ScAlN2 (R3m) | PBEsol (remark: without LO-TO splitting) | highest zone-center phonon frequency: 686 cm⁻¹
NiWMo2 (Cmm2) | r2SCAN | density of states within about 0.2 eV of the Fermi level: 0.731 states/eV per atom | mean Fermi velocity: 4.778 10⁵ m/s
TaRu2N3 (P-6m2) | LDA | formation energy: -0.11 eV per atom
YNbPt2 (Amm2) | SevenNet-0 (machine-learned potential) | lowest optical phonon at the zone centre (negative if imaginary): 55.33 cm⁻¹
TiWGe2Si2 (C2) | SevenNet-l3i5 (machine-learned potential) | lowest optical phonon at the zone centre (negative if imaginary): 111.4 cm⁻¹
Ni20Zn3B6 (Fm-3m) | PBE | volume: 9.9 Å³ per atom [expt.: volume 10.14 Å³/atom (diffraction)]
KLaHf2O6 (Fm-3m), under 3 GPa | r2SCAN | lattice constant a: 8.175 Å | density: 7.672 g/cm³ | mean distance to the nearest neighbour: 2.213 Å | shortest distance from O to its first shell of neighbours: 2.044 Å | longest distance from O to its first shell of neighbours: 2.044 Å | change in volume: -1.597 %
Ta3Si5Ge8 (Pmm2) | r2SCAN (remark: doubtful: it includes the strain energy of another functional's geometry) | formation energy: 0.47 eV per atom
ordered Mg0.5Zn0.5O (P3m1) | MACE-MPA-0 (machine-learned potential) | shear modulus (Hill average): 43.45 GPa | Young's modulus (Hill average): 116.9 GPa | elastic constant C11: 194.5 GPa | elastic constant C12: 107.1 GPa | elastic constant C13: 90.06 GPa | elastic constant C33: 173.7 GPa
Ba3RhCrO6 (R-3c) | r2SCAN | largest spin moment on one atom: 2.890 μB
InGa4AlAs6 (P3m1), -1.5% uniaxial deformation along [0001], cell otherwise fixed | HSE06@PBE | calculated smallest direct gap: 1.015 eV
Cd3Zn3S5Se (P3m1), +3% uniaxial strain along [11-20] | PBEsol | hole mass (harmonic mean over directions): 0.336 m_e | energy relative to the unstrained cell: 3.570 meV/atom | uniaxial stress, positive in tension: 1.771 GPa